chalcopyrite CuGaSe<sub>2</sub>, +2.25% biaxial strain parallel to (110) by PET-OMat-S+D3(BJ) (machine-learned potential) -> mean atomic volume 22 Å^3/atom [experimental value: unstrained CuGaSe2 (I-42d): volume 21.76 Å³/atom (293 K, diffraction)]
trigonal KMgPCl<sub>6</sub> [P312] by GGA-PBEsol (remark: doubtful: two programs disagree under PBEsol) -> low-frequency dielectric constant 17